Calculated properties

r2SCAN+U predicts that CoNiYO4 (P-1) has an average volume per atom of 11.3 A^3/atom.

r²SCAN gives ScVO4 (P2/c) an average volume per atom of 10.2 A^3/atom. As measured, ScVO4 (I41/amd) has a volume of 11.72 Å³/atom (diffraction).

r²SCAN predicts that Mn2TiN (I4/mmm) has an average volume per atom of 11.9 A^3/atom.

r²SCAN predicts that Ga3LaN4 (P3121) (no spin) has an average volume per atom of 13.0 A^3/atom.

r²SCAN predicts that PaFe2 (Fd-3m) has an average volume per atom of 15.5 A^3/atom.

r2SCAN+rVV10 predicts that Co2Y2Se5 (C2/c) has an average volume per atom of 25.4 A^3/atom.

r2SCAN+rVV10 gives InC2 (P21/m) an average volume per atom of 16.9 A^3/atom.

r²SCAN predicts that Ag3CsF9 (P6/mmm) has an average volume per atom of 17.3 A^3/atom.

r2SCAN+rVV10 predicts that CoNb2Mo2S8 (Imm2) has an average volume per atom of 18.2 A^3/atom.

r2SCAN+rVV10 predicts that CuNbSiSb (P4/nmm) has an average volume per atom of 16.9 A^3/atom.

r2SCAN+U+rVV10 predicts that Mn2SnSiO6 (Pnma) has an average volume per atom of 11.8 A^3/atom.

r²SCAN predicts that Mn4Zn (I4/m) has an average volume per atom of 14.5 A^3/atom.

r²SCAN predicts that CrSi3 (C2/m) has an average volume per atom of 14.3 A^3/atom.

HSE gives CaVO3 (P4mm) an average volume per atom of 12.3 A^3/atom.

r2SCAN+rVV10 predicts that CrPt2O7 (P-3) has an average volume per atom of 12.1 A^3/atom.

r2SCAN+rVV10 predicts that Ru3S5F2 (P21/c) has an average volume per atom of 14.8 A^3/atom.

optB86b-vdW predicts that RuAu2S8 (P-1) has an average volume per atom of 18.5 A^3/atom.

r2SCAN+rVV10 predicts that Sn2Nb2O5 (P-1) has an average volume per atom of 16.9 A^3/atom.

r2SCAN+rVV10 gives PAt3O4 (Cccm) an average volume per atom of 27.8 A^3/atom.

r2SCAN+rVV10 predicts that WInBiSe5 (P3) has an average volume per atom of 25.5 A^3/atom.

r2SCAN+rVV10 gives WZrO5 (Pnma) an average volume per atom of 19.3 A^3/atom.

r²SCAN predicts that BN (F-43m) has an average volume per atom of 5.9 A^3/atom. Measurements on it find a volume of 5.91 Å³/atom (diffraction).

r²SCAN gives InW2N5 (P3) an average volume per atom of 18.7 A^3/atom.

r²SCAN gives ZrNi2Ge (P63/mmc) an average volume per atom of 14.2 A^3/atom.

r²SCAN gives Zr2AlNi2N5 (P1) an average volume per atom of 11.0 A^3/atom.

r2SCAN+U+rVV10 predicts that Fe2O2(OH)2·H2O (P21) has an average volume per atom of 7.9 A^3/atom.

r2SCAN+rVV10 gives SnTi2O5 (P21/c) an average volume per atom of 13.7 A^3/atom.

r²SCAN predicts that Zn2PdCo (Fm-3m) has an average volume per atom of 13.2 A^3/atom.

r²SCAN predicts that Tc4Ta5Sr4K5O27 (P4/mmm) has an average volume per atom of 12.7 A^3/atom.

r²SCAN predicts that Au2Bi2YEuCeCaO12 (P1) has an average volume per atom of 14.4 A^3/atom.

r²SCAN predicts that Ga3ZnCo3 (Pnma) has an average volume per atom of 12.4 A^3/atom.

r²SCAN predicts that ZrCrY2O6 (P21/c) has an average volume per atom of 12.4 A^3/atom.